DFT results

## germanium-III
PET-OMAD-S (machine-learned potential) results
volume: 20.2 Å³ per atom
experiment: volume 20.45 Å³/atom (diffraction)

## stannite Cu2HgSnTe4, +1.5% shear strain between [110] and [001]
HSE06 results
calculated E_g: 0.35 eV